## B1 KI
PET-MAD-S 1.6 (machine-learned potential) results
volume: 44.3 Å³ per atom
observed: volume = 43.78 Å³/atom (diffraction)

## rhombohedral HgCdSSe (R3m)
HSE06 results
theoretical smallest direct gap: 0.728 eV

## cubic PtCu<sub>3</sub> (Fm-3m)
PBE results
energy of formation: -0.09 eV per atom
observed: PtCu3 (Pm-3m): formation enthalpy = -43.19 kJ/mol (powder, direct synthesis calorimetry)

## 1T-HfSe2 (P-3m1)
PET-OMAD-S+D3(BJ) (machine-learned potential) results
volume: 22.5 Å³ per atom

## wolframite-type MnWO4, ISPIN = 1
PBE0 results
theoretical band gap: 0.00 eV

## Hf2Ge3O10 (C2/m)
HSE06@PBE results
theoretical band gap: 3.16 eV

## Co3LuP2 (P6/mmm)
PET-OMat-S (machine-learned potential) results
remark: without LO-TO splitting
top optical phonon: 392 cm⁻¹

## monoclinic Pb<sub>8</sub>Se<sub>7</sub>Te (C2/m), (100) in-plane biaxial strain of +2%, no out-of-plane cell relaxation
r2SCAN results
theoretical smallest direct gap: 0.676 eV

## α-cristobalite SiO<sub>2</sub> (P4<sub>1</sub>2<sub>1</sub>2), (001) in-plane biaxial strain of +2.4%, no out-of-plane cell relaxation
PBE results
mean distance to the nearest neighbour: 1.624 Å
shortest distance from Si to its first shell of neighbours: 1.624 Å
longest distance from Si to its first shell of neighbours: 1.625 Å

## orthorhombic Mn<sub>4</sub>Se<sub>3</sub>Te (Pmm2), [100] axis strained uniaxially by -1.2%
PBE results
lattice constant a: 3.811 Å
lattice constant b: 6.253 Å
lattice constant c: 6.710 Å
density: 6.068 g/cm³
mean distance to the nearest neighbour: 2.672 Å
shortest distance from Mn to its first shell of neighbours: 2.642 Å

## InAlBi2 (Pmmm), +5.4% shear strain between [001] and [100]
PBE results
density of states within about 0.2 eV of the Fermi level: 0.459 states/eV per atom
mean Fermi velocity: 9.459 10⁵ m/s
energy relative to the unstrained cell: 3.990 meV/atom
shear stress: 0.810 GPa

## AlB2N3 (Fmm2)
LDA results
theoretical band gap: 2.57 eV

## rhombohedral BiAgS<sub>2</sub> (R-3m), [11-20] axis strained uniaxially by +1.2%
PBEsol results
energy relative to the unstrained cell: 0.623 meV/atom
uniaxial stress, positive in tension: 0.802 GPa

## monoclinic AlB<sub>3</sub>As<sub>4</sub> (C2/m)
r2SCAN results
theoretical band gap: 0.00 eV

## fcc Ni
PBE+SOC results
net moment: 0.64 μB per atom
observed: saturation moment per atom = 0.61 μB (fcc, 0 K)

## Ge<sub>2</sub>SSe, sheet, biaxial strain ε<sub>∥</sub> = +4%
WC results
lowest optical phonon at the zone centre (negative if imaginary): 71.47 cm⁻¹